First-principles data

Compound; Symmetry; System; experiment; Method; Remark; Result
MgCdZnSe3; R3m, #160; -; -; PET-OMAD-S (machine-learned potential); without LO-TO splitting; highest-frequency Γ mode without LO–TO splitting 289 cm⁻¹
Ru3PdAl4; Pmmm, #47; -; -; PET-MAD-S 1.6 (machine-learned potential); -; lowest zone-center optical phonon frequency (negative if imaginary) 111.8 cm⁻¹
Sr2CdH6; Fm-3m, #225; -; -; DFT (r2SCAN); -; theoretical Eg 1.64 eV
CuAgHgGeS4; I-4, #82; -; -; DFT-PBEsol; -; bulk modulus B0 73 GPa
BaCa2Mg6Sb6; P-31m, #162; -; -; MS0; -; hole eff. mass (directional harmonic avg.) 0.256 m₀
SrAu2Ga; R-3m, #166; -; -; hybrid DFT (HSE06); -; lowest zone-center optical phonon frequency (negative if imaginary) 61.47 cm⁻¹
CsCl-type RuSi; Pm-3m; -1.2% uniaxial strain along [111]; unstrained RuSi (P213): band gap 0.31 eV (activated resistivity); WC; -; theoretical Eg 0.00 eV
KTiF5; Immm; -; -; BLYP+U; -; Debye temperature ΘD from the average sound velocity 285.0 K